Calculated properties

| Compound | Symmetry | System | Method | Remark | Result | experimental value |
|---|---|---|---|---|---|---|
| NiMo3Se8 | R-3 | - | GGA-PBEsol | - | volume per atom 18.7 Å³ per atom | - |
| Sn2TiSe6 | R-3 | - | HSE06+D3(BJ) | - | E_form -0.65 eV atom⁻¹ | - |
| zirconium dioxide | C2/m | - | rigid-ion Morse (force field) | - | volume per atom 14.8 Å³ per atom | ZrO2 (P21/c): volume = 11.72 Å³/atom (diffraction) |
| ZrV2S2Se4 | C2/m | - | rVV10 | without LO-TO splitting | highest-frequency Γ mode without LO–TO splitting 349 1/cm | - |
| PtSnS4 | C2/m | - | PET-OMAD-S+D3(BJ) (machine-learned potential) | - | highest phonon frequency at q = 0 for the cell used in the calculation 344.3 1/cm | - |
| Cu4TiSe4 | I-42m | same cell size and shape as Cu4TiS4 | HISS+SOC | - | calculated energy band gap 2.27 eV | Cu4TiSe4 (cubic, sulvanite-related 2x2x2 superstructure, F-43c): band gap = 1.15 eV (film, spectroscopic ellipsometry) |
| BaPbTe2 | R-3m | - | LDA | - | Debye temperature (elastic) 176.1 K | - |
| MgZn2O3 | I-4m2 | (001)-plane biaxial strain: +2% | PBEsol+U | - | volume per atom 11.5 Å³ per atom | - |
| Pd2CuAl | Cmmm | - | GGA-PBEsol | - | volume per atom 13.4 Å³ per atom | - |
| CuIn3P2Se2 | P-4m2 | - | r2SCAN+rVV10 | - | volume per atom 24.9 Å³ per atom | - |
| Ni3In2Se2 | R-3m | (11-20)-plane biaxial strain: -1.5% | r²SCAN | - | lowest q = 0 optical phonon frequency ν_opt (minus sign if imaginary) 80.52 1/cm | - |
| SrAg2Zn | R3m | - | HSE | - | calculated energy band gap 0.00 eV | - |
| CdNiC2O6 | R-3 | +2% (0001) biaxial strain, out-of-plane dimension fixed | GGA-PBEsol | without LO-TO splitting | highest-frequency Γ mode without LO–TO splitting 1373 1/cm | - |
| Hf5Ag | P4/mmm | - | MS2 | - | E_form -0.02 eV atom⁻¹ | - |
| Zr3Te | Pm-3m | on the lattice of Ti3Te | MS0 | doubtful | average Fermi velocity 4.399 10⁵ m/s | - |
| HfNbMo2 | P4/mmm | - | HSE | - | calculated energy band gap 0.00 eV | - |
| ordered Al0.75In0.25O | Amm2 | - | PBEsol+D3(BJ)-ATM | - | volume per atom 13.8 Å³ per atom | - |
| Pb5SnS5Te | P3m1 | -3% biaxial strain in the (11-20) plane | rVV10 | - | lowest q = 0 optical phonon frequency ν_opt (minus sign if imaginary) 22.47 1/cm | - |
| In4SnO8 | C2/m | - | optB86b-vdW | doubtful: it includes the strain energy of another functional's geometry | E_form -1.70 eV atom⁻¹ | - |
| CaSiSeO6 | P312 | - | HSE | without LO-TO splitting | highest-frequency Γ mode without LO–TO splitting 808 1/cm | - |
| VWPd2 | Cmmm | - | GGA-PBEsol | - | bulk resistivity at room temperature 18.0 uOhm cm | - |
| La2SSe2 | Immm | - | HSE | - | calculated min. direct gap 2.386 eV | - |
| HfTaSi2 | P4/mmm | same cell size and shape as HfTaAl2 | HSE12 | - | electronic density of states near the Fermi level (within about 0.2 eV) 0.429 states/eV per atom | - |
| B4AlSb3As2 | Imm2 | +2.25% uniaxial deformation along [001], cell otherwise fixed | WC | - | electronic density of states near the Fermi level (within about 0.2 eV) 0.074 states/eV per atom | - |
| Ca2FeCo3Si2P2 | C2 | (001)-plane biaxial strain: -2.4% | PET-MAD-S 1.6 (machine-learned potential) | without LO-TO splitting | highest-frequency Γ mode without LO–TO splitting 418 1/cm | - |
| La2Rh3Ni | R-3m | - | HISS+SOC | - | electronic density of states near the Fermi level (within about 0.2 eV) 0.423 states/eV per atom | - |
| Mg2CdNi3Zn2 | Immm | same cell size and shape as Mg2CdPd3Zn2 | rev-vdW-DF2 | - | calculated energy band gap 0.00 eV | - |
| RuPdSi | F-43m | - | r²SCAN | - | mass per unit volume 8.816 g/cc; average nearest-neighbor distance 2.433 Å; lattice constant a 5.620 Å; mean distance d_avg of the 4 nearest atoms from the Ru site 2.433 Å | - |
| RbHCl2 | I4/mcm | - | r2SCAN+D4 | - | calculated energy band gap 6.21 eV | - |
| In6N3PAs2 | P31m | - | r²SCAN | without LO-TO splitting | highest-frequency Γ mode without LO–TO splitting 498 1/cm | - |
| RbP3 | I4/mcm | - | GGA-PBEsol | - | lowest q = 0 optical phonon frequency ν_opt (minus sign if imaginary) 14.40 1/cm | - |
| Li2ZnGeTe2Se2 | P1 | - | r²SCAN | - | mass per unit volume 4.422 g/cc; average nearest-neighbor distance 2.488 Å; lattice constant a 6.138 Å; lattice constant b 6.142 Å; c-axis lattice parameter 6.998 Å; mean distance d_avg of the 4 nearest atoms from the Li site 2.671 Å | - |